DFT results

Crystal & Space group & System & Method & Remark & Result & experiment \\
\hline
(100)-oriented Cu3Ti-type Cu3Sn surface & - & 8.5-Å-thick slab & PET-OMat-S (machine-learned potential) & - & γ_surf 0.96 J/m^2 & - \\
(11-20)-oriented trigonal AlAsGa2Li2 surface & P3m1, trigonal & 4.3-Å-thick slab & SevenNet-l3i5 (machine-learned potential) & - & γ_surf 0.52 J/m^2 & - \\
3C-SiC & F-43m & (110) surface, 15.4 Å film, hydrogen-capped & GGA-PBE & - & IP 5.06 eV & - \\
(11-20)-oriented rhombohedral ClO3Rb surface & R3m, rhombohedral & 6.1-Å-thick slab & GGA-PBEsol & - & computed VBM–CBM gap 5.11 eV & - \\
(010)-oriented orthorhombic Si4TiZr surface & Amm2, orthorhombic & 3.6-Å-thick slab & LDA & doubtful: it includes the strain energy of another functional's geometry & γ_surf 2.36 J/m^2 & - \\
trigonal MgO4Zn3 & P3m1, trigonal & - & HSE06@PBE & - & computed widest band gap in the vicinity of the Fermi level 3.024 eV; computed energy of the lowest unoccupied state relative to the highest occupied state 3.024 eV & MgO4Zn3 (alloy, P63mc): band gap 3.83 eV (film, optical absorption) \\
MoSeTe & P63mc & neutral Mo-on-Te antisite, 24-atom cell & rev-vdW-DF2 & - & net spin magnetisation per cell 1.998 Bohr magnetons; maximum local spin moment 1.137 Bohr magnetons & - \\
(110)-oriented zinc-blende InSb surface & - & 4.7-Å-thick slab & r²SCAN & - & conduction band minimum below the vacuum level 3.76 eV & electron affinity 4.59 eV (single crystal, (110) face, photoelectric threshold minus gap) \\
(010)-oriented orthorhombic HfSiTa surface & Ima2, orthorhombic & 6.3-Å-thick slab & GGA-PBEsol & - & E_vac − EF 3.52 eV & - \\
MgZnTe2 & P3m1 & under -0.8% of biaxial strain in the (0001) plane & r²SCANh & - & computed widest band gap in the vicinity of the Fermi level 2.467 eV; computed energy of the lowest unoccupied state relative to the highest occupied state 2.467 eV & - \\
tetragonal C4Ta3Ti & P4/mmm, tetragonal & Zr_Ti defect, 1-in-4 replacement & GGA-PBEsol & - & density of states within about 0.4 eV of the Fermi energy 0.299 states/eV per atom & - \\
NbC & F-43m & (110) surface, 6.8 Å film & GGA-PBEsol & - & γ_surf 2.16 J/m^2 & NbC (Fm-3m): mean surface energy 2.35 J/m² \\
(11-20)-oriented rhombohedral Cl2CsI surface & R-3m, rhombohedral & 6.0-Å-thick slab & HSE06@PBE & - & computed VBM–CBM gap 3.43 eV & - \\
orthorhombic N2Na3O6P & Imm2, orthorhombic & - & GGA-PBEsol & - & ΔHf -1.21 eV atom⁻¹ & - \\
cubic Mg2O4Si & Fd-3m, cubic & - & GGA-PBE & - & computed VBM–CBM gap 4.53 eV & Mg2O4Si (forsterite, Pnma): optical gap 7.5 eV (single crystal, onset of absorption, possibly excitonic, band gap may be higher, optical transmission) \\
monoclinic KLuS2 & C2/m, monoclinic & with -1.5% equibiaxial strain applied parallel to (10-10) & r²SCAN0 & - & computed widest band gap in the vicinity of the Fermi level 4.061 eV; computed energy of the lowest unoccupied state relative to the highest occupied state 4.061 eV & KLuS2 (R-3m): optical gap 4.03 eV (at room temperature, by photoluminescence excitation, on Eu-doped single-crystalline platelets) \\
(11-20)-oriented rhombohedral HgSeTeZn surface & R3m, rhombohedral & 4.3-Å-thick slab & GGA-PBEsol & - & conduction band minimum below the vacuum level 3.63 eV & - \\
GeNiPdSi & - & slab model of the (100) surface, ~8 Å thick, indexed on the ordered crystal's axes & r²SCAN & - & density of states within about 0.2 eV of the Fermi energy 0.420 states/eV per atom & - \\
(100)-oriented monoclinic TiW4 surface & C2/m, monoclinic & 12.8-Å-thick slab & GGA-PBEsol & - & ⟨dNN⟩ 2.616 Å; film thickness (nucleus to nucleus) 11.17 Å; smallest interatomic separation 2.509 Å & - \\
tetragonal Cd2SSe & P-4m2, tetragonal & Vac_Cd[0] defect (next to 4 Se), 24-atom host supercell, chemical potentials taken from the elemental phases & LDA & doubtful: it includes the strain energy of another functional's geometry & formation energy E_f 3.44 eV & - \\
ZrTiSi2 & P21/m & (010) surface, 3.7 Å film & revPBE & doubtful: it includes the strain energy of another functional's geometry & γ_surf 1.68 J/m^2 & - \\
rhombohedral As2MnNiO6 & R3m, rhombohedral & - & LDA & - & average volume per atom 11.3 Å3/atom & - \\
(100)-oriented orthorhombic Sn2TiZr surface & Pmn2_1, orthorhombic & 4.2-Å-thick slab & r²SCAN & doubtful: it includes the strain energy of another functional's geometry & γ_surf 1.10 J/m^2 & - \\
trigonal Mo2SSeTe2 & P3m1, trigonal & Ta_Mo defect (next to 3 S and 3 Te), 1-in-8 replacement & r²SCAN+rVV10 & doubtful: it includes the strain energy of another functional's geometry & substitutional energy -0.73 eV & - \\
InGaAlAs3 & Imm2 & (010) surface, 6.2 Å film & GGA-PBE & - & ⟨dNN⟩ 2.525 Å; film thickness (nucleus to nucleus) 4.776 Å; smallest interatomic separation 2.472 Å & - \\
ZnSiN2 & R3m & C substituting for N (next to 1 Si), under -1.2% of biaxial strain in the (0001) plane (on the ordered crystal's own axes), 7.14% C & GGA-PBEsol & - & a-axis length 3.022 Å; unit cell dimension c 15.67 Å; mean dopant–nearest-neighbour distance 1.728 Å; volume change per atom 0.647 % & - \\
monoclinic Br3In4N3 & Cm, monoclinic & - & GGA-PBEsol & - & mass density 5.543 g cm⁻³; ⟨dNN⟩ 2.262 Å; a-axis length 14.66 Å; b lattice parameter 3.795 Å; unit cell dimension c 8.257 Å; lattice angle β of the conventional cell 104.9 degrees & - \\
rhombohedral CaF4Sr & R-3m, rhombohedral & - & HSE06@PBE & - & computed VBM–CBM gap 9.12 eV & - \\
Mo3AlC2 & P63/mmc & - & GGA-PBEsol & - & bulk modulus K 233 GPa & - \\
cubic Ca3MgSe4 & Pm-3m, cubic & - & SevenNet-0 (machine-learned potential) & - & Voigt–Reuss–Hill shear modulus 26.33 GPa; modulus of elasticity (Hill average) 67.11 GPa; highest phonon frequency at q = 0 for the cell used in the calculation 182.9 cm⁻¹; mixing energy relative to MgSe and CaSe in the Fm-3m structure 35.51 meV/atom; ν (Hill average) 0.274; isotropic aggregate VP 4.719 km s⁻¹ & - \\
HfSnO4 & Cmmm & (010) surface, 13.8 Å film & HSE06 & - & IP 8.55 eV & - \\
(001)-oriented cubic ReSTe surface & F-43m, cubic & 15.3-Å-thick slab & HSE03 & - & E_vac − EF 4.84 eV & - \\